Computed values

rhombohedral Be1 Se2 Sn1 (space group R-3m, No. 166); DFT-PBE (remark: doubtful); C44 44.11 GPa; Hill-averaged Poisson ratio 0.295; longitudinal sound velocity vl (polycrystalline) 4.504 km/s; transverse elastic wave velocity in the polycrystal 2.428 km/s; Debye temperature ΘD from the average sound velocity 291.0 K
rhombohedral O6 Si1 Zn2 Zr1 (space group R3, No. 146); MACE-MPA-0 (machine-learned potential); C44 89.71 GPa
tetragonal Ru1 Ta1 (space group P4/mmm, No. 123); PET-OMat-S (machine-learned potential); C44 58.16 GPa; Hill-averaged Poisson ratio 0.377; longitudinal sound velocity vl (polycrystalline) 4.776 km/s; transverse elastic wave velocity in the polycrystal 2.121 km/s; Debye temperature ΘD from the average sound velocity 282.9 K
trigonal As3 Ga8 P2 Sb3 (space group P3m1, No. 156); MACE-MPA-0 (machine-learned potential); C44 26.06 GPa; Hill-averaged Poisson ratio 0.281; empirical Vickers hardness estimate 4.431 GPa; longitudinal sound velocity vl (polycrystalline) 4.404 km/s; transverse elastic wave velocity in the polycrystal 2.430 km/s; Debye temperature ΘD from the average sound velocity 274.7 K
AlGa3P3N (space group R3m); DFT-PBEsol; C44 49.00 GPa; Hill-averaged Poisson ratio 0.268; empirical Vickers hardness estimate 8.298 GPa; longitudinal sound velocity vl (polycrystalline) 6.536 km/s; transverse elastic wave velocity in the polycrystal 3.680 km/s; Debye temperature ΘD from the average sound velocity 469.1 K
tetragonal Al2 Ba1 Hf1 O6 (space group P4/mmm, No. 123); MACE-MPA-0 (machine-learned potential); C44 94.06 GPa; Hill-averaged Poisson ratio 0.286; longitudinal sound velocity vl (polycrystalline) 6.481 km/s; transverse elastic wave velocity in the polycrystal 3.549 km/s; Debye temperature ΘD from the average sound velocity 532.2 K
Pb2SnSe3 (space group P-3m1); SevenNet-0 (machine-learned potential); C44 32.27 GPa; Hill-averaged Poisson ratio 0.310; longitudinal sound velocity vl (polycrystalline) 3.032 km/s; transverse elastic wave velocity in the polycrystal 1.592 km/s; Debye temperature ΘD from the average sound velocity 171.9 K
hexagonal diamond silicon (space group P63/mmc, No. 194); GFN1-xTB (tight binding); C44 34.55 GPa; Hill-averaged Poisson ratio 0.272; empirical Vickers hardness estimate 6.728 GPa; longitudinal sound velocity vl (polycrystalline) 8.197 km/s; transverse elastic wave velocity in the polycrystal 4.587 km/s; Debye temperature ΘD from the average sound velocity 542.3 K; vs experiment: Si (Fd-3m): Vickers hardness = 12 GPa, transverse speed of sound = 5.41 km/s, Debye temperature = 640 K; Si (cubic, Fd-3m): Poisson's ratio = 0.28; Si (diamond structure, Fd-3m): longitudinal speed of sound = 8.433 km/s
rhombohedral Al2 Ga2 N5 Sc1 (space group R3m, No. 160); SevenNet-l3i5 (machine-learned potential); C44 36.81 GPa; Hill-averaged Poisson ratio 0.329; longitudinal sound velocity vl (polycrystalline) 7.798 km/s; transverse elastic wave velocity in the polycrystal 3.935 km/s; Debye temperature ΘD from the average sound velocity 575.3 K
wurtzite InP (space group P63mc); PET-OMat-S+D3(BJ) (machine-learned potential); C44 26.34 GPa; Hill-averaged Poisson ratio 0.290; empirical Vickers hardness estimate 4.694 GPa; longitudinal sound velocity vl (polycrystalline) 4.709 km/s; transverse elastic wave velocity in the polycrystal 2.562 km/s; Debye temperature ΘD from the average sound velocity 288.9 K; vs experiment: InP (F-43m): Poisson's ratio = 0.292 (isotropic average of measured elastic constants); InP (cubic, F-43m): Knoop hardness = 430 kgf/mm², or 4.22 GPa; InP (zincblende, F-43m): longitudinal speed of sound = 5.13 km/s (300 K), transverse speed of sound = 3.1 km/s (300 K), Debye temperature = 321 K (300 K)
Mg2Hg4S5Se (space group P3m1); PET-OMat-S (machine-learned potential); C44 14.55 GPa
tetragonal As1 B2 N1 (space group P-4m2, No. 115); DFT-PBEsol; C44 198.0 GPa; Hill-averaged Poisson ratio 0.172; empirical Vickers hardness estimate 26.18 GPa; longitudinal sound velocity vl (polycrystalline) 9.495 km/s; transverse elastic wave velocity in the polycrystal 5.977 km/s; Debye temperature ΘD from the average sound velocity 926.2 K